vdW-DF3-opt1 run on HfTi2Os3Al6 [Imm2] finished: atomic volume = 14.8 Å³ per atom
PBEsol run on C2N4NbZr5 [P-6m2] finished: atomic volume = 11.8 Å³ per atom
PET-MAD-S 1.6 (machine-learned potential) run on As2GeMg2P2Sn [C2] finished: atomic volume = 24.9 Å³ per atom
r²SCAN run on YPb2 [Cmcm], +0.75% biaxial strain in the (100) plane finished: atomic volume = 28.7 Å³ per atom [experiment: unstrained YPb2 (Cmcm): volume = 27.77 Å³/atom (diffraction)]
HSE06+D3(BJ) run on MoReS3Se [P3m1] finished: atomic volume = 16.8 Å³ per atom
N12 run on rock-salt PbSe [Fm-3m], -1.2% uniaxial strain along [111] finished: atomic volume = 28.9 Å³ per atom [experiment: unstrained PbSe (Fm-3m): volume = 28.67 Å³/atom (298 K, diffraction)]
PBEsol run on Nb4Ni5RuTi2 [I4mm] finished: atomic volume = 13.8 Å³ per atom
r2SCAN+rVV10 run on CaFeO4 [I41/a] finished: atomic volume = 12.0 Å³ per atom
HSE06 run on BaFGeSc [P4/nmm] finished: atomic volume = 25.4 Å³ per atom
r²SCAN run on InAl2P2As [P3m1] finished: atomic volume = 22.9 Å³ per atom
PBEsol run on Ir2PtCuAl4 [C222] finished: atomic volume = 13.7 Å³ per atom
SG4 run on KNa2PS4 [I-42m] finished: atomic volume = 24.7 Å³ per atom